Computed values

formula  space group  system  functional  result  experiment
Au₅Zn  P-62m  -  TM  heat of formation -0.07 eV/atom  -
AlMo  R-3m  -  RPA@r2SCAN  relative energy E_rel (reference: C2/m structure) 129.4 meV atom⁻¹  -
CuCo4NiGa2  R-3m  -  PBEsol+DMFT  theoretical Eg 0.00 eV  -
Mg₃Cd₃Se₄Te₂  P3m1  -  HSE06 hybrid DFT  heat of formation -0.97 eV/atom  -
Ag₂SnSSe₂  Cmc2₁  -  PET-MAD-S 1.6 (machine-learned potential)  lowest zone-center optical phonon frequency (negative if imaginary) 22.49 cm-1  -
CoPt₂Cu  P4/mmm  -  r2SCAN meta-GGA  speed of sound (longitudinal, polycrystalline) 4.624 km/s; polycrystalline transverse sound velocity 2.367 km/s; Debye temperature (elastic) 332.1 K  -
Ca₃MnBi₂O₉  P-3m1  -  r2SCAN meta-GGA  V/N 13.8 A^3/atom  -
NiCo6Al  P4/mmm  -  mBEEF  magnetization M 1.35 μB per atom  -
TiNbPb₂As₂  P4mm  -  HSEsol  V/N 20.4 A^3/atom  -
Hf₅Ti₃Mo₆  Pm  -  PBEsol+DMFT  long-time d-shell moment in the paramagnet (maximum over sites) 0.305 Bohr magnetons; max. instantaneous d moment 1.790 Bohr magnetons; ratio of the quasiparticle effective mass to the band mass 1.121  -
Li₂AlH₅  P4/mmm  -  GGA-PBEsol  theoretical Eg 1.07 eV  -
HfZr₃Se₁₂  Cm  uniaxially strained by -1.5% along [010]  SevenNet-0+D3(BJ) (machine-learned potential)  V/N 22.2 A^3/atom  -
moganite (silicon dioxide)  C2/c  -  non-SCC DFTB (tight binding)  V/N 12.5 A^3/atom  volume = 12.67 Å³/atom (298 K, diffraction)
V2Al  I4/mmm  -  rev-vdW-DF2  DOS within ~0.2 eV of EF 0.923 states/eV per atom; mean carrier speed at the Fermi energy 2.772 10⁵ m/s  -
SrHg₂InBi  C2/m  -1% (010) biaxial strain  vdW-DF  theoretical Eg 0.00 eV  -
C20H10N4O2  P-1  at 2 GPa  PET-OMat-S+D3(BJ) (machine-learned potential)  V/N 9.0 A^3/atom  C20H10N4O2 (P-1) at ambient pressure: volume = 10.30 Å³/atom (296 K, diffraction)